DFT results

| formula | symmetry | experimental value | theory | static permittivity |
|---|---|---|---|---|
| cesium hexafluorosilicate (Cs₂SiF₆) | Fm3̄m | - | DFT (r2SCAN) | 4.9 |
| dmitryivanovite (monocalcium aluminate) | - | - | DFT (r2SCAN) | 9.4 |
| Li5H4F | R3m | - | DFT (r2SCAN) | 5.5 |
| ordered CuAs₁.₅P₀.₅ | P1̄ | - | DFT (r2SCAN) | 19.0 |
| ZrBr4 | P2/c | - | r²SCAN+rVV10 | 6.5 |
| HfCl₂F₂ | P2/c | - | r²SCAN+rVV10 | 4.4 |
| Hg₃Ta₂(SO₄)F₁₀ | Fdd2 | - | r²SCAN+rVV10 | 10.2 |
| KScCl₄ | Cmcm | - | r²SCAN+rVV10 | 10.6 |
| K₂UZrO₆ | Fm3̄m | - | DFT (r2SCAN) | 25.7 |
| ScTaO4 | Pnc2 | - | DFT (r2SCAN) | 24.3 |
| TaO(AsO₄) | P2₁2₁2₁ | - | DFT (r2SCAN) | 16.6 |
| TaNS | R3̄m | - | DFT (r2SCAN) | 22.8 |
| HgBC₄N₄ | R3̄ | - | DFT (r2SCAN) | 2.7 |
| sodium tantalate (NaTaO₃) | R3c | NaTaO3 (Pnma): static permittivity 113.8 (polycrystal, microwave measurement at 3.52 GHz) | DFT (r2SCAN) | 87.7 |
| KCd4P3 | R-3m | - | DFT (r2SCAN) | 26.3 |
| GaAlP2 | P-4m2 | - | hybrid DFT (HSE06) | 10.2 |
| Cs2AgYF6 | Fm-3m | - | hybrid DFT (HSE06) | 12.6 |
| LiSnP | R3m | - | DFT (r2SCAN) | 13.1 |
| brannerite-type cadmium metavanadate | C2/m | - | DFT (r2SCAN) | 19.3 |
| KPdTlAs₂ | Cmcm | - | r²SCAN+rVV10 | 31.7 |
| Sm₂ScV₃O₁₂ | I4₁/amd | - | DFT (r2SCAN) | 16.5 |
| Tl₃InCl₄ | Pmmn | - | r²SCAN+rVV10 | 30.8 |
| Ba2HfTe2Se2 | Pnma | - | r²SCAN+rVV10 | 13.4 |
| In₂(TeO₃)₃ | Pnma | - | DFT (r2SCAN) | 15.5 |